[MACE-MPA-0 (machine-learned potential)] CaFeOS (Cmcm) (remark: without LO-TO splitting): highest zone-center phonon = 580 cm⁻¹
[PBE+D3(BJ)] Pt2SnTe6 (P-3m1): volume = 26.0 Å³ per atom
[LDA] ordered KCl0.75Br0.25 (Pmmm), -1.2% (010) biaxial strain: longest distance from K to its first shell of neighbours = 3.749 Å, strain normal to the (010) plane = 0.888 %
[r²SCAN] LaSO (Cmce), +1.5% uniaxial strain along [100], other dimensions held: energy relative to the unstrained cell = 1.902 meV/atom, uniaxial stress, positive in tension = 2.063 GPa
[GGA-PBE] rocksalt titanium nitride: density of states within about 0.2 eV of the Fermi level = 0.424 states/eV per atom, mean Fermi velocity = 7.038 10⁵ m/s, shear modulus (Hill average) = 186.8 GPa, Young's modulus (Hill average) = 458.0 GPa, elastic constant C11 = 579.7 GPa, elastic constant C12 = 128.2 GPa; vs measured: shear modulus 210 GPa (polycrystal, 298 K), Young's modulus 450 GPa (298 K), C11 625 GPa (cubic), C12 165 GPa (cubic)
[GGA-PBE] WReO6 (P4/mmm): volume = 13.9 Å³ per atom
[GGA-PBEsol] NiCuAl2 (P4/mmm): density of states within about 0.2 eV of the Fermi level = 0.221 states/eV per atom, mean Fermi velocity = 9.342 10⁵ m/s, shear modulus (Hill average) = 69.40 GPa, Young's modulus (Hill average) = 180.7 GPa, elastic constant C11 = 200.2 GPa, elastic constant C12 = 128.1 GPa
[PBE0@PBE] Bi2Sb4Se6Te3, 2D sheet: calculated smallest direct gap = 2.001 eV
[PBE+D3(BJ)] W3S5Se (Cm), +1% (001) biaxial strain (remark: doubtful): mean electronic relative permittivity = 12.18, long-wavelength refractive index (mean over directions) = 3.489
[MACE-MPA-0 (machine-learned potential)] AgAuPb4 (I422): volume = 26.9 Å³ per atom
[SCAN] LiMnC2O6 (R32): density of states within about 0.2 eV of the Fermi level = 0.446 states/eV per atom, spin polarisation near the Fermi level = 100 %, largest spin moment on one atom = 4.001 μB
[PET-MAD-S 1.6 (machine-learned potential)] ScInN2 (C2/m), -0.8% biaxial strain in the (001) plane: energy relative to the unstrained cell = 1.847 meV/atom, mean in-plane stress, positive in tension = -3.132 GPa
[LDA] As4S3Te3 (C2/m) (remark: doubtful: it includes the strain energy of another functional's geometry): formation energy = -0.11 eV per atom
[PET-OMAD-S (machine-learned potential)] Ru2CuAl6 (C2/m): shear modulus (Hill average) = 54.93 GPa, Young's modulus (Hill average) = 145.1 GPa, Poisson's ratio (Hill average) = 0.320, longitudinal speed of sound in a polycrystal = 6.031 km/s, transverse speed of sound in a polycrystal = 3.101 km/s, elastic Debye temperature = 430.9 K
[GGA-PBE] Mn3Ir (P63/mmc): density of states within about 0.2 eV of the Fermi level = 1.103 states/eV per atom
[GGA-PBE] CaMnF4 (I4/mcm): calculated band gap = 2.32 eV
[MEAM (force field)] B2 NiMn (Pm-3m), +2% (001) biaxial strain: volume = 11.6 Å³ per atom; vs measured: unstrained NiMn (Pm-3m): volume 13.23 Å³/atom (diffraction)
[PBE+D3(BJ)+U] MgCdZn2S4 (P3m1): hole mass (harmonic mean over directions) = 0.603 m_e
[GGA-PBEsol] LaRu2Cd2B (P4/mmm): lattice constant a = 4.255 Å, lattice constant c = 5.937 Å, density = 8.910 g/cm³, mean distance to the nearest neighbour = 2.451 Å, shortest distance from B to its first shell of neighbours = 2.127 Å, longest distance from B to its first shell of neighbours = 2.127 Å
[PET-OMat-S+D3(BJ) (machine-learned potential)] wurtzite zinc oxide, uniaxially strained by +1.5% along [11-20], zero transverse strain (remark: without LO-TO splitting): highest zone-center phonon = 518 cm⁻¹; vs measured: ZnO (P63mc): highest zone-centre phonon 552 cm⁻¹ (the silent B1 mode, at 10 K, by inelastic neutron scattering, on a single crystal)
[LDA] ordered Cu2Sb0.5As0.5 (P4mm), +2.25% equibiaxial strain in (001), other strain components zero: density of states within about 0.2 eV of the Fermi level = 0.356 states/eV per atom
[SevenNet-l3i5 (machine-learned potential)] NbVW2 (P2/m), P2/m-ordered, unlike-pair fraction 50%: volume = 15.9 Å³ per atom
[GGA-PBEsol] TaW6Mo (R-3m): density of states within about 0.2 eV of the Fermi level = 0.393 states/eV per atom
[SevenNet-l3i5 (machine-learned potential)] ordered CdS0.4Se0.6 (C2/m): volume = 22.7 Å³ per atom
[PBE+D3] NaSb (F-43m): formation energy = 0.64 eV per atom; vs measured: NaSb (P21/c): formation enthalpy -62.75 kJ/mol, or -0.3252 eV/atom (298.15 K, National Bureau of Standards selected value)
[PET-OMAD-S+D3(BJ) (machine-learned potential)] barium hexaboride (Pm-3m), -3.6% equibiaxial strain in (110), other strain components zero: lowest optical phonon at the zone centre (negative if imaginary) = 228.0 cm⁻¹
[LDA] CuAlS2 (P63/mmc): calculated smallest direct gap = 1.471 eV; vs measured: CuAlS2 (I-42d): band gap 3.49 eV (300 K, optical)
[rev-vdW-DF2] AlBNP (P3m1): volume = 12.2 Å³ per atom
[r²SCAN] KBSi2O6 (P212121), uniaxially strained by +3% along [001], zero transverse strain: calculated band gap = 6.05 eV
[PW91] Y2TaNbO8 (C2), uniaxially strained by +3% along [010], zero transverse strain: energy relative to the unstrained cell = 6.777 meV/atom, uniaxial stress, positive in tension = 5.604 GPa
[GGA-PBE] ordered W0.5Mo0.5Se2, 2D sheet (remark: without LO-TO splitting): highest zone-center phonon = 333 cm⁻¹
[PBE0@PBE] Sn2Ge3SiN8 (C2), +3.6% equibiaxial strain in (001), other strain components zero: calculated band gap = 2.35 eV